Formula; Space group; System; Functional; Remark; Result; expt.
InCrO3; No. 161; -; WC; doubtful: it includes the strain energy of another functional's geometry; formation energy -1.77 eV/atom; -
Ge2SbGaTe5; No. 156; -; DFT-LDA; -; formation energy -0.11 eV/atom; -
8H-zinc sulfide; -; -1.6% biaxial strain in the (0001) plane; DFT-LDA; -; directionally averaged hole effective mass (harmonic mean) 0.418 m_0; unstrained ZnS (phase not stated): hole mass = 0.58 m_e
alpha-cristobalite SiO2; P43212; +1% uniaxial strain along [110]; Vashishta (force field); -; volume per atom 13.6 Å³ per atom; unstrained SiO2 (P41212): volume = 14.40 Å³/atom (338 K, diffraction)
Sb2AsPO10; No. 5; -1.5% uniaxial strain along [001]; PET-OMAD-S (machine-learned potential); -; volume per atom 13.0 Å³ per atom; -
A15 Nb3Pt; -; -; GGA-PBEsol; -; DOS near E_F (about ±0.2 eV) 1.207 states/eV per atom; -
ScGa2AlO6; No. 146; -; SevenNet-l3i5 (machine-learned potential); without LO-TO splitting; highest optical phonon frequency at Γ 661 cm-1; -
ordered In0.8Al0.2P; No. 44; -2.4% biaxial strain in the (100) plane; GGA-PBE; -; conduction-band effective mass 0.09 m_0; -